First-principles data

La3ScO6 in Pm, on the lattice of La3YO6 / r²SCAN / calculated VBM–CBM gap 4.04 eV
GeN2OSi in Cc, no. 9 / r²SCAN (remark: doubtful) / m_h* (harmonic average over directions) 5.184 mₑ
Ti2Sn2S7Se in P3m1 / PET-OMat-S+D3(BJ) (machine-learned potential) / cell volume per atom 21.1 Å3/atom
anatase-type tin dioxide, +3% uniaxial strain along [001] / PBE+D3 / elastic strain energy 4.551 meV per atom / longitudinal stress in uniaxial tension (+) or compression (−) 3.565 GPa
HfO8Ta2Zr in Pm, no. 6 / r²SCAN / average Ta-site bond length (5 nearest neighbors) 2.077 angstrom
BaPPd2Sb in P4mm, no. 99, -2% biaxial strain in the (001) plane / MACE-MPA-0 (machine-learned potential) / elastic strain energy 3.160 meV per atom / average in-plane stress (tensile positive) -1.132 GPa
As3Fe2Sr2 in C2/m, no. 12 / GGA-PBE / magnetic moment per atom 0.00 Bohr magnetons per atom
wurtzite cadmium selenide in P63mc, no. 186 / GGA-PBE / stiffness matrix element C33 74.43 GPa / stiffness matrix element C44 12.63 GPa / isotropic Poisson ratio (VRH) 0.353 / v_L (polycrystal) 3.496 km s⁻¹ / transverse wave speed c_T in a polycrystalline solid 1.664 km s⁻¹ / θ_D from the mean sound velocity 179.3 K; vs measured: C33 = 83.6 GPa (hexagonal, single crystal, constant electric field), C44 = 13.17 GPa (hexagonal, single crystal, constant electric field), Poisson's ratio = 0.38 (polycrystal, 295 K, from pulse-echo speeds of sound), longitudinal speed of sound = 3.63 km/s, transverse speed of sound = 1.59 km/s, Debye temperature = 181 K